First-principles data

Measurements on HgSO4 (Pmn21) find a band gap of 4.13 eV (298 K, UV-Vis-NIR transmittance). With HSE06 hybrid DFT, we obtain for HgSO4 (Pmn21) a calculated E_g of 3.2 eV.